1. Li2CuH in #166: DFT (r2SCAN) calculated VBM–CBM gap 0.00 eV
2. Ca2PdTe in #166: r2SCAN+rVV10 calculated VBM–CBM gap 0.41 eV
3. ZnMoO4 in P-1: GW (G₀W₀@r2SCAN) calculated VBM–CBM gap 5.93 eV [experiment: optical gap 3.96 eV (roughly, as the cut-off of a 2 mm thickness, at an unstated temperature, by optical transmission, on a single crystal)]
4. K4Zn4BiP3 in Cm: r2SCAN+rVV10 calculated VBM–CBM gap 0.16 eV
5. RbNbB2O6 in #31: DD-r2SCANH with spin-orbit coupling calculated VBM–CBM gap 6.51 eV
6. Sc2ReC3 in P63/mmc: DFT (r2SCAN) calculated VBM–CBM gap 0.00 eV
7. Ca3Bi2 in P-3m1: DD-RSH-CAM with spin-orbit coupling calculated VBM–CBM gap 0.92 eV
8. Rb2KTlCl4 in #166: hybrid DFT (HSE06) calculated VBM–CBM gap 5.54 eV